First-principles data

Task: estimate the SevenNet-l3i5 (machine-learned potential) result for Ni9Sn2Sb (space group I4/mmm).
Answer: bulk modulus 172 GPa

Q: What does MACE-MPA-0 (machine-learned potential) give for InGaNAs (space group R3m)?
A: The bulk modulus is 73 GPa.

Q: What does PET-OMAD-S (machine-learned potential) give for NaBiV2O7 (space group C2)?
A: The bulk modulus is 44 GPa.

Q: What does revPBE give for wurtzite CdSe?
A: The bulk modulus is 41 GPa.
In experiments on CdSe (P63mc), the bulk modulus is 53.2 GPa (ultrasonics).

Task: estimate the DFT (LDA) result for stishovite (SiO2) (space group P42/mnm).
Answer: bulk modulus 313 GPa
When it is measured, the bulk modulus is 306 GPa (rutile type, single crystal, Brillouin scattering).

Q: What does MACE-MPA-0 (machine-learned potential) give for Ni3Zn4 (space group C2/m)?
A: The bulk modulus is 67 GPa.

Task: estimate the PET-OMAD-S (machine-learned potential) result for HfTi2C2N (space group P-3m1).
Answer: bulk modulus 247 GPa

Q: What does MACE-MPA-0 (machine-learned potential) give for Zn5S4Se (space group R3m)?
A: The bulk modulus is 66 GPa.

Q: What does r²SCAN+D3(BJ) give for BiSbSe2Te (space group R3m)?
A: The bulk modulus is 34 GPa.
In experiments on BiSbSe2Te (alloy, R-3m), the bulk modulus is 46.5 GPa (high-pressure X-ray diffraction).

Task: estimate the PET-OMat-S (machine-learned potential) result for Sc2Ni2SnTe (space group R3m).
Answer: bulk modulus 88 GPa

Task: estimate the GFN1-xTB (tight binding) result for GaAs.
Answer: bulk modulus 56 GPa
As measured, GaAs (F-43m) has a bulk modulus of 75 GPa (cubic).

Q: What does DFT (r2SCAN) give for NbMoC2 (space group P4/mmm)?
A: The bulk modulus is 327 GPa.